Computed values

When C15 ZrNi2 is calculated with PBEsol, the D(E) averaged from about 0.2 eV below to about 0.2 eV above E_F is 1.017 states/eV per atom. We ran PET-OMAD-S (machine-learned potential) on Ti2Al3C4 (P63/mmc) and found that its lowest optical phonon frequency at Γ (imaginary shown as negative) is 88.04 cm-1. We ran revPBE on Pb2ZrTiO6 (P4mm, #99) (-2% uniaxial strain along [110]) and found that its calculated direct band gap is 2.143 eV. We ran PBEsol on Mg3CdO4 (Pm-3m, #221) and found that its conduction-band effective mass is 0.25 m0. When Cd3MnAs2I2 (P3m1, #156) (+2% uniaxial strain along [1-100]) is calculated with PBE (remark: doubtful), the D(E) averaged from about 0.2 eV below to about 0.2 eV above E_F is 0.102 states/eV per atom and the spin polarisation near the Fermi level is -42.88 %. We ran PBEsol on ZnGa4 (P4/nbm, #125) and found that its D(E) averaged from about 0.2 eV below to about 0.2 eV above E_F is 0.351 states/eV per atom. When In2TeSe (R3m, #160) is calculated with PBE+D3 (remark: doubtful: the gap is so narrow that the bands may be crossed or inverted), the calculated direct band gap is 0.184 eV. Measurements on CaTiO3 (Pnma) find a volume of 11.17 Å³/atom (diffraction). When CaTiO3 (R3m, #160) is calculated with PBEsol, the volume per atom is 11.6 Å³ per atom. We ran LDA on Th2AsO2I (P4mm, #99) and found that its volume per atom is 20.3 Å³ per atom. When In2Ga3AlN6 (Pm) (+1.5% biaxial strain in the (001) plane) is calculated with WC, the calculated E_gap is 0.50 eV. We ran r2SCAN on Hf3Si3N8 (C2, #5) (at 10 GPa) and found that its volume per atom is 11.0 Å³ per atom. We ran PBE on RuPtS4 (Cmmm, #65) (remark: doubtful: it includes the strain energy of another functional's geometry) and found that its E_f is -0.11 eV per atom. When Mn3O4 (Fd-3m, #227) (at 8 GPa) is calculated with r2SCAN+rVV10 (remark: doubtful), the D(E) averaged from about 0.4 eV below to about 0.4 eV above E_F is 0.693 states/eV per atom and the spin polarisation near the Fermi level is -1.43 %. When AlB2P2As (P3m1, #156) (+1% biaxial strain in the (10-10) plane) is calculated with MACE-MPA-0 (machine-learned potential), the strain energy per atom is 1.256 meV per atom and the half-trace of the in-plane stress tensor (compression negative) is 1.364 GPa. When Mn2ZrTiO6 (R3, #146) is calculated with PBE, the volume per atom is 11.7 Å³ per atom. When AgLiCuS2 (I-4m2, #119) is calculated with PBEsol, the volumetric mass density is 5.171 g/cm³, the mean nearest-neighbour (NN) spacing is 2.440 angstrom, the cell parameter a is 3.638 angstrom, the c-axis lattice parameter is 11.77 angstrom and the average of the 4 shortest interatomic distances from the Cu site is 2.302 angstrom.